Computed values

Compound, Space group, Case, Functional, Remark, Result, experimental value
hexagonal MoNi2Al, P63/mmc, -, OFR2, -, mean atomic volume 13 Å^3/atom, -
tetragonal MgLa2N2, I4/mmm, -, r2SCAN+D3(BJ), -, mean density of states in a window of roughly ±0.2 eV centred on EF 0.343 states/eV per atom, -
Sb2Ti4O11, C2/m, -, GGA-PBEsol, -, formation energy from the elements -2.6 eV atom⁻¹, -
trigonal Ge2As2Te5, P-3m1, -, CAM-B3LYP, -, calculated E_gap 2.4 eV, -
rhombohedral NaRhO2, R3m, -, HSE, -, calculated Eg (direct) 3.222 eV, "NaRhO2 (R-3m): band gap = 1.8 eV (298 K, UV-vis diffuse reflectance)"
tetragonal Li2O (dilithium oxide), P42/mnm, started as Pnnm, GGA-PBEsol, -, crystallographic density Dx 1.760 g/cm^3; average nearest-neighbour interatomic distance 1.890 Å; unit-cell parameter a 4.288 Å; lattice constant c 3.065 Å; shortest Li nearest-neighbor distance 1.890 Å, Li2O (Fm-3m): density = 2 g/cm³ (293 K)
tetragonal Ti3Ru2Ir, P4/mmm, -, PET-OMAD-S (machine-learned potential), -, elastic stiffness c44 92.19 GPa; νH 0.323; longitudinal wave speed cL in a polycrystal 5.581 km/s; transverse elastic wave velocity in the polycrystal 2.854 km/s; Debye temperature from elastic wave velocities 392.4 K, -
cubic HfFe5, F-43m, +1.2% uniaxial strain along [110], HSE, -, calculated E_gap 0.0 eV, -
hexagonal Ti3Zn, P63/mmc, -, PET-OMat-S (machine-learned potential), -, B0 103 GPa, -
monoclinic Ga2AsSb, Cm, -, PET-OMat-S (machine-learned potential), -, mean atomic volume 27 Å^3/atom, -
tetragonal Sc2S, I4/mmm, -, r²SCAN, -, mean density of states in a window of roughly ±0.2 eV centred on EF 0.685 states/eV per atom, -
SrMgAu2Zn2, P-3m1, -, DFT-LDA, doubtful: it includes the strain energy of another functional's geometry, formation energy from the elements -0.5 eV atom⁻¹, -
hexagonal TaZr2, P6/mmm, -, SevenNet-0 (machine-learned potential), -, B0 112 GPa, -
tetragonal CuCd2GaSe4, I-4, on the lattice of CuCd2GaS4, HSE, -, average nearest-neighbour interatomic distance 2.373 Å; mean bond length between the Se site and its 4 nearest neighbours 2.431 Å, -
trigonal Pt3TeSe5, P3m1, -, r²SCAN, doubtful: it includes the strain energy of another functional's geometry, formation energy from the elements -0.4 eV atom⁻¹, -
tetragonal W2Pt, I4/mcm, -, HSE, -, B0 303 GPa, -